DFT results

Within HSE06@PBE, orthorhombic AgBiTeCl2 [Cmcm] is found to have a calculated band gap of 2.53 eV. Cu6SnSi [Pmm2] (+2.4% uniaxial strain along [010]) was studied in PBE, where its calculated band gap equals 0.00 eV. orthorhombic Ba3ZrTi2O9 [Pmm2] was studied in HSEsol, where its calculated band gap equals 3.60 eV. Within PBE, CoAg2Cu5 [P3m1] (-2.25% uniaxial strain along [1-100], other dimensions held) is found to have a calculated band gap of 0.00 eV. Within AM05, Mg2HgZnTe4 [R3m] is found to have a calculated band gap of 0.56 eV. orthorhombic Ba2ZnAs2 [Ibam] was studied in PBEsol, where its calculated band gap equals 0.57 eV. Al2GeSiO7 [Cm] was studied in optB88-vdW, where its calculated band gap equals 3.90 eV. tetragonal Pb2Au [I4/mcm] was studied in PBEsol, where its calculated band gap equals 0.00 eV. Experimentally, it has a band gap of 0 eV (a metal, no gap).